{"formula": "monoclinic C8 Si7 Sn1", "sg": "#8", "case": "under 3 GPa", "xc": "r2SCAN meta-GGA", "cell volume per atom [Å³ per atom]": 10.8}
{"formula": "trigonal Al4 Ga1 N6 Sc1", "sg": "#156", "xc": "SevenNet-0 (machine-learned potential)", "arithmetic mean of the Voigt and Reuss shear moduli [GPa]": 83.29, "polycrystalline Young's modulus (Hill) [GPa]": 217.3, "elastic modulus C11 [GPa]": 311.4, "elastic modulus C12 [GPa]": 134.8, "elastic modulus C13 [GPa]": 114.1, "elastic modulus C33 [GPa]": 319.5}
{"formula": "Rb2Ni3S4", "sg": "Fmmm", "case": "-1.5% uniaxial strain along [010]", "xc": "DFT (PBEsol)", "longest S–X distance (X = first-shell neighbor) [angstrom]": 2.187, "average strain perpendicular to the loading direction [%]": 0.553}
{"formula": "orthorhombic Al1 Li1 O6 Ti2", "sg": "#25", "xc": "MACE-MPA-0 (machine-learned potential)", "remark": "doubtful: it relaxed to a cell whose proportions differ from the given one's by over 8%", "wavenumber of the lowest-lying optical phonon at the Brillouin zone centre (negative if imaginary) [cm-1]": -133.2}
{"formula": "hexagonal Au1 Cd1", "sg": "#194", "case": "at the lattice parameters of AuSn", "xc": "DFT (PBE)", "electronic density of states near the Fermi level (within about 0.2 eV) [states/eV per atom]": 0.275, "Fermi velocity averaged over the Fermi surface [10⁵ m/s]": 10.86, "unscreened plasma energy averaged over polarisation directions [eV]": 6.608, "Drude ħω_p (ab-plane component) [eV]": 6.721, "ωp ∥ c [eV]": 6.375, "ρ0λ averaged over transport directions [10⁻¹⁶ Ω m²]": 13.79}
{"formula": "rhombohedral Bi1 Na2 O6 Sb1", "sg": "#146", "case": "+1% equibiaxial strain in (0001)", "xc": "PET-OMat-S (machine-learned potential)", "cell volume per atom [Å³ per atom]": 14.6}
{"formula": "PbSiGe2", "sg": "P-4m2", "case": "-1% biaxial strain in the (001) plane", "xc": "rev-vdW-DF2", "theoretical Eg [eV]": 0.00}
{"formula": "monoclinic Ge1 Si1 Ti1", "sg": "#3", "case": "under 12 GPa", "xc": "DFT (PBE)", "theoretical Eg [eV]": 0.00}
{"formula": "GaBSb2", "sg": "P-4m2", "xc": "DFT (PBE)", "remark": "without LO-TO splitting", "top zone-centre optical mode [cm-1]": 493}
{"formula": "cubic perovskite BiAlO₃", "sg": "#221", "xc": "DFT (PBEsol)", "ΔEf [eV per atom]": -2.15}
{"formula": "monoclinic Co1 Cu1", "sg": "#12", "xc": "DFT (PBEsol)", "magnetic moment per atom [μB per atom]": 0.78}
{"formula": "PbB2CGe", "sg": "Ima2", "case": "at 9 GPa", "xc": "vdW-DF-cx", "electronic density of states near the Fermi level (within about 0.2 eV) [states/eV per atom]": 0.126}
{"formula": "trigonal Hf3 Se8 Te2 V2", "sg": "#156", "case": "[11̄00] axis strained by +1.5%, remaining dimensions unchanged", "xc": "PBE+D3(BJ)", "electronic density of states near the Fermi level (within about 0.4 eV) [states/eV per atom]": 0.483, "spin polarization P close to the Fermi level [%]": 57.00, "maximum site-projected spin moment [μB]": 1.362, "E_strained − E_unstrained [meV atom⁻¹]": 1.497, "longitudinal stress in uniaxial tension (+) or compression (−) [GPa]": 1.413}
{"formula": "hexagonal Cu1 In2 O6 Sn1", "sg": "#187", "case": "+1% equibiaxial strain in (0001), other strain components zero", "xc": "DFT (PBEsol)", "electronic density of states near the Fermi level (within about 0.2 eV) [states/eV per atom]": 0.245, "spin polarization P close to the Fermi level [%]": 63.12, "maximum site-projected spin moment [μB]": 0.532, "E_strained − E_unstrained [meV atom⁻¹]": 2.389, "average in-plane stress (tensile positive) [GPa]": 3.463}
{"formula": "monoclinic Hf1 O4 Zr1", "sg": "#7", "xc": "GLLB-SC", "theoretical Eg [eV]": 6.77}
{"formula": "trigonal Mg1 O4 Zn3", "sg": "#156", "case": "+1% equibiaxial strain in (112̄0)", "xc": "DFT (PBEsol)", "theoretical Eg [eV]": 1.05, "measured": "Mg0.25Zn0.75O (alloy, wurtzite, P63mc): band gap 3.8 eV (film, 300 K, optical absorption)"}
{"formula": "WMoSe4", "sg": "P-6m2", "case": "-0.8% biaxial strain in the (0001) plane", "xc": "DFT-LDA", "theoretical Eg [eV]": 0.78, "measured": "Mo0.5W0.5Se2 (monolayer, P63/mmc): optical gap 1.57 eV (monolayer, 300 K, photoluminescence)"}
{"formula": "trigonal Al2 Ga1 P3", "sg": "#156", "xc": "RPBE", "harmonic mean of the directional hole effective masses [m_0]": 0.307}
{"formula": "tetragonal Ge1 Hf2 O8 Si1", "sg": "#82", "xc": "DFT (PBEsol)", "lattice parameter a [angstrom]": 4.779, "lattice parameter c [angstrom]": 10.40, "crystallographic density Dx [g/cc]": 8.185, "average nearest-neighbour interatomic distance [angstrom]": 1.786, "shortest Hf nearest-neighbour distance [angstrom]": 2.090, "longest Hf–X distance (X = first-shell neighbor) [angstrom]": 2.275}
{"formula": "trigonal N3 Nb1 Zr2", "sg": "#164", "xc": "DFT (PBE)", "crystallographic density Dx [g/cc]": 7.542, "average nearest-neighbour interatomic distance [angstrom]": 2.258, "lattice parameter a [angstrom]": 3.212, "lattice parameter c [angstrom]": 7.822, "average Nb-site bond length (6 nearest neighbors) [angstrom]": 2.241}
{"formula": "zinc-blende BP", "xc": "r2SCAN meta-GGA", "average electron effective mass [m_0]": 0.30, "measured": "electron mass 0.67 m_e (zincblende, 300 K)"}
{"formula": "39R-SiC", "sg": "#160", "xc": "TPSS", "remark": "doubtful: it includes the strain energy of another functional's geometry", "ΔEf [eV per atom]": -0.37, "measured": "SiC (phase not stated): formation enthalpy -15 kcal/mol (298 K)"}
{"formula": "tetragonal Al1 As2 Ga1", "sg": "#115", "case": "at the lattice parameters of GaAlP₂", "xc": "HSE06@PBE", "theoretical smallest direct gap [eV]": 1.989}
{"formula": "tetragonal Ga1 O4 P1", "sg": "#82", "case": "uniaxial [110] strain of +3.6%", "xc": "rSCAN", "average electron effective mass [m_0]": 0.55}
{"formula": "orthorhombic Ca2 O4 Ru1", "sg": "#64", "case": "uniaxial [010] strain of +0.75%", "xc": "DFT (PBEsol)", "longest O–X distance (X = first-shell neighbor) [angstrom]": 2.249, "average strain perpendicular to the loading direction [%]": -0.269}
{"formula": "rhombohedral Ag1 N1 O3", "sg": "#160", "xc": "PBE+D3", "remark": "doubtful: it includes the strain energy of another functional's geometry", "ΔEf [eV per atom]": -0.24, "measured": "Ag1 N1 O3 (Pbca): formation enthalpy -124.39 kJ/mol (298.15 K)"}
{"formula": "monoclinic Al1 Ga1 In2 O6", "sg": "#8", "xc": "DFT (PBE)", "average electron effective mass [m_0]": 0.22}
{"formula": "orthorhombic Hf1 O4 Sn1", "sg": "#65", "case": "+0.5% equibiaxial strain in (001)", "xc": "PET-OMat-S (machine-learned potential)", "E_strained − E_unstrained [meV atom⁻¹]": 0.600, "average in-plane stress (tensile positive) [GPa]": 1.524}
{"formula": "Mo2 Re1 S3 Se3", "case": "free-standing 2D crystal, ε_biax = +1.5% in plane", "xc": "r²SCAN+rVV10", "remark": "doubtful: the average over energy may be far from the value at the Fermi level itself, and can even change the other way", "electronic density of states near the Fermi level (within about 0.2 eV) [states/eV per atom]": 0.357}
{"formula": "monoclinic Hf3 N4 O6 Ti3", "sg": "#8", "xc": "r2SCAN meta-GGA", "average electron effective mass [m_0]": 1.14}
{"formula": "tetragonal Ba1 O9 Sn3 Sr2", "sg": "#123", "case": "uniaxial [110] strain of +0.8%", "xc": "rigid-ion Morse (force field)", "E_strained − E_unstrained [meV atom⁻¹]": 0.623, "longitudinal stress in uniaxial tension (+) or compression (−) [GPa]": 1.823}
{"formula": "Ti3Sn", "sg": "Pm-3m", "case": "+0.75% uniaxial strain along [001]", "xc": "SevenNet-l3i5 (machine-learned potential)", "E_strained − E_unstrained [meV atom⁻¹]": 0.122, "longitudinal stress in uniaxial tension (+) or compression (−) [GPa]": 0.292}